Computed values

PBEsol gives Hg7S2Te5 (R3m) (under an applied pressure of 0.5 GPa) a mean atomic volume of 32 Å³ per atom.
PBEsol gives Mg3Au2Zn (Cmmm) a mean atomic volume of 17 Å³ per atom.
Experiment gives C6H4S4 (P21/c) a volume of 13.85 Å³/atom (98 K, diffraction). r2SCAN+D3(BJ) gives α-tetrathiafulvalene (C6H4S4) (P2_1/c) a mean atomic volume of 14 Å³ per atom.
r2SCAN predicts that Al2ScYN4 (I-4m2) has a mean atomic volume of 11 Å³ per atom.
GFN1-xTB (tight binding) predicts that HfTiV2N4 (Pmm2) (-0.8% uniaxial strain along [001]) has a mean atomic volume of 9 Å³ per atom.
SevenNet-l3i5 (machine-learned potential) gives Pb3ZnS3Se (R3m) a mean atomic volume of 26 Å³ per atom.
PBEsol predicts that ordered Ga0.125Al0.875P0.25As0.75 (Pm) (+2% isotropic strain within the (100) plane) has a mean atomic volume of 23 Å³ per atom.
r2SCAN predicts that RhIrMnTa (I-4m2) (remark: doubtful: it relaxed to a cell whose proportions differ from the given one's by over 8%) has a mean atomic volume of 15 Å³ per atom.
PBEsol gives Sr4Te3 (R-3m) a mean atomic volume of 40 Å³ per atom.
Measurements on Ni4W (I4/m) find a volume of 11.67 Å³/atom (diffraction). HSE06 gives Ni4W (I4/m) a mean atomic volume of 11 Å³ per atom.
MACE-MPA-0 (machine-learned potential) predicts that Sn2Nb5V (P-4m2) has a mean atomic volume of 19 Å³ per atom.
HSE12s gives ZrFe6Ge4Si2 (P6/mmm) (remark: doubtful: this method may have relaxed the cell to another structure than the given one) a mean atomic volume of 15 Å³ per atom.
r2SCAN gives In2B2PAs3 (Cm) (+1.5% isotropic strain within the (010) plane) a mean atomic volume of 20 Å³ per atom.
Experiment gives VO (Fm-3m) a volume of 8.57 Å³/atom (diffraction). LDA gives VO (P-62m) (remark: doubtful) a mean atomic volume of 9 Å³ per atom.
When C3Cl3N3 (Pmmn) at ambient pressure is measured, the volume is 21.63 Å³/atom (diffraction). r2SCAN+D4 gives C3Cl3N3 (C2/c) (under an applied pressure of 8 GPa) a mean atomic volume of 13 Å³ per atom.
PBEsol gives Ni7Ta (Fm-3m) (uniaxial strain ε = -1.5% along [110]) a mean atomic volume of 11 Å³ per atom.
HSE06 predicts that stannite Ag2ZnSiSe4 (I-42m) (-1.5% biaxial strain in the (001) plane) has a mean atomic volume of 24 Å³ per atom.
r2SCAN+D3(BJ) predicts that Mo3S4Se2 (Cm) (under an applied pressure of 6 GPa) has a mean atomic volume of 17 Å³ per atom.
PBEsol predicts that NbTlF8 (Amm2) has a mean atomic volume of 14 Å³ per atom.
r2SCAN predicts that Sn2CrHf6 (P-62m) has a mean atomic volume of 21 Å³ per atom.
Measurements on InTe (Fm-3m) find a volume of 29.22 Å³/atom (diffraction). BEEF-vdW predicts that tetragonal InTe has a mean atomic volume of 35 Å³ per atom.
PBE+U gives TiCoAgO4 (Pnma) a mean atomic volume of 12 Å³ per atom.
MACE-MPA-0 (machine-learned potential) predicts that MoNi7 (Fm-3m) (-4.5% biaxial strain in the (001) plane) has a mean atomic volume of 11 Å³ per atom.
PBEsol gives WMoHfN3 (Imm2) (under an applied pressure of 5 GPa) a mean atomic volume of 11 Å³ per atom.